r2SCAN predicts that trigonal Y₈Cl (P-3m1) (no spin) has a volume of 31.5 Å³/atom.

r2SCAN+rVV10 gives CdSc2Te4 (Fd-3m) a volume of 31.7 Å³/atom.

HSE06 gives rhombohedral La₂BiMn₆Rh₇O₂₄ (R-3) a volume of 10.8 Å³/atom.

r2SCAN+D4 predicts that trigonal platinum dibismuthide (P31m) has a volume of 26.2 Å³/atom. In experiments on PtBi2 (Pa-3), the volume is 25.08 Å³/atom (diffraction).

r2SCAN predicts that hexagonal Sr₂Pt₇Al₁₂ (P-6) has a volume of 17.3 Å³/atom.

r2SCAN gives orthorhombic Ti₂VC₃ (Immm) a volume of 9.7 Å³/atom.

r2SCAN gives Y2WO6 (P212121) a volume of 13.0 Å³/atom. When Y2WO6 (P212121) is measured, the volume is 13.01 Å³/atom (diffraction).

r2SCANh predicts that PrSc24In7S48 (R3) has a volume of 21.6 Å³/atom.

r2SCAN gives stannite-type copper zinc silicon selenide a volume of 21.1 Å³/atom.

HSE06+D3 gives tetragonal Li₂HgSiTe₄ (I-42m) a volume of 28.2 Å³/atom.

r2SCAN+rVV10 gives Cd4TeSe3 (P-43m) a volume of 29.9 Å³/atom.

r2SCAN+rVV10 predicts that triclinic sodium plumbite (Na₂PbO₂) (P-1) has a volume of 16.4 Å³/atom.

r2SCAN predicts that Ti3GeO8 (P2/m) has a volume of 10.2 Å³/atom.

r2SCAN gives tetragonal Pd₅HgAs (P4/mmm) a volume of 16.3 Å³/atom.

r2SCAN+rVV10 predicts that tetragonal Cu₁₆Mg₇TiSn₈Te₃₂ (I-42m) has a volume of 29.5 Å³/atom.

r2SCAN predicts that hexagonal Pu₂Ga (P6₃/mmc) has a volume of 24.4 Å³/atom.

HSE06 gives triclinic La₈Ga₇CrO₂₄ (P-1) a volume of 11.8 Å³/atom.

r2SCAN gives tetragonal Pt₂Sn (I4/mmm) a volume of 19.3 Å³/atom.

r2SCAN+rVV10 gives orthorhombic LaVSb₃ (Pbcm) a volume of 25.9 Å³/atom.

r2SCAN gives trigonal Ti₃₆F (P-3m1) (no spin) a volume of 17.0 Å³/atom.

r2SCAN predicts that rhombohedral Y₄N₃ (R-3m) has a volume of 17.4 Å³/atom.

r2SCAN gives Rb3Au3As2 (R-3m) a volume of 30.4 Å³/atom.

r2SCAN predicts that Fe5GaAl4 (P4/mmm) (no spin) has a volume of 11.5 Å³/atom.

B3LYP gives Ga3Al8BiP12 (P1) a volume of 22.0 Å³/atom.

r2SCAN+rVV10 predicts that tetragonal Ga₈SnGeSb₄Te₂ (P-42m) has a volume of 28.1 Å³/atom.

r2SCAN+rVV10 predicts that CuCrP2Se6 (C2/c) has a volume of 22.2 Å³/atom.

r2SCAN predicts that monoclinic Mg₁₂Pt₆₀O (C2) (no spin) has a volume of 15.2 Å³/atom.

r2SCAN predicts that trigonal Ba₈Ta₇O₂₄ (P-3m1) has a volume of 14.1 Å³/atom.

r2SCAN gives trigonal W₂In (P-3m1) a volume of 17.2 Å³/atom.

r2SCAN predicts that Mg2Cu3Zn (P63/mmc) has a volume of 14.4 Å³/atom.

r2SCAN gives monoclinic Tl₂Ti₄O₉ (C2/m) a volume of 14.0 Å³/atom. Experiment gives it a volume of 13.78 Å³/atom (diffraction).

r2SCAN predicts that tetragonal Ta₂CrB₂ (P4/mbm) has a volume of 11.3 Å³/atom.